DFT results

Formula	Space group	System	Theory	Remark	Highest optical phonon frequency at Γ [cm⁻¹]	expt.
NaLi3Se2	P-4m2	-	MACE-MPA-0 (machine-learned potential)	without LO-TO splitting	359	-
zinc cadmium mercury telluride (ZnCd2Hg3Te6)	P3m1	-	PET-MAD-S 1.6+D3(BJ) (machine-learned potential)	without LO-TO splitting	185	-
CuAl3P2Se2	P-4m2	+2% biaxial strain in the (001) plane	r²SCAN	without LO-TO splitting	438	-
B19 MoRh	-	-	GGA-PBEsol	without LO-TO splitting	225	-
ZrSc2Pt3Pd3In3	Imm2	-1% biaxial strain in the (100) plane	r²SCAN	without LO-TO splitting	230	-
tellurium	R-3	at 1.5 GPa	WC	without LO-TO splitting	129	Te (P3221) at ambient pressure: highest zone-centre phonon = 142 cm⁻¹ (Raman)
V2CSn MAX phase	P63/mmc	-	r²SCAN	without LO-TO splitting	674	-
intermetallic Co3Ni	Pm-3m	at 3 GPa	PET-OMat-S (machine-learned potential)	without LO-TO splitting	262	-
K2Li2SeTe	P4mm	-	HSE	without LO-TO splitting	350	-
intermetallic V4Pd	Fmmm	-	HSE	without LO-TO splitting	289	-
TaIrSi	F-43m	-1.5% uniaxial strain along [111]	GGA-PBEsol	without LO-TO splitting	301	-
cobalt bismuth sulfide (CoBiS)	Pmn21	-	r²SCAN	without LO-TO splitting	324	-
molybdenum phosphide	Cmcm	-	HISS	without LO-TO splitting	476	MoP (P-6m2): highest zone-centre phonon = 409 cm⁻¹ (single crystal, Raman at room temperature)
1T-palladium diselenide	P-3m1	at 1 GPa	r2SCAN+D3(BJ)	without LO-TO splitting	233	PdSe2 (orthorhombic puckered pentagonal layered, Pbca) at ambient pressure: highest zone-centre phonon = 271.5 cm⁻¹ (300 K, Raman)
B3P2Sb	P3m1	-	GGA-PBEsol	without LO-TO splitting	796	-
intermetallic ZnInGa3	Cm	-	PET-OMAD-S (machine-learned potential)	without LO-TO splitting	222	-
ordered In0.5Al0.5Sb	R3m	+1.6% uniaxial strain along [11-20]	GGA-PBEsol	without LO-TO splitting	313	-
CdHgSeTe	Pm	-	r²SCAN	without LO-TO splitting	171	-
kotulskite (palladium monotelluride)	-	+2.4% uniaxial strain along [1-100]	GGA-PBEsol	without LO-TO splitting	189	-
intermetallic TiRhAl2	I4/mmm	at 4.5 GPa	GGA-PBEsol	without LO-TO splitting	365	-
yttrium aluminum oxide (Y4Al2O)	I4/mmm	-	MACE-MPA-0 (machine-learned potential)	without LO-TO splitting	398	-
Zr4NiCu	Cmmm	-	HSE	without LO-TO splitting	223	-
2H-gallium(III) arsenide	-	+4.5% shear strain between [0001] and [11-20]	DFT-LDA	without LO-TO splitting	275	GaAs (P63mc): highest zone-centre phonon = 267 cm⁻¹ (nanostructure, Raman scattering at room temperature)
MgAuIn	F-43m	-	DFT-LDA	without LO-TO splitting	215	-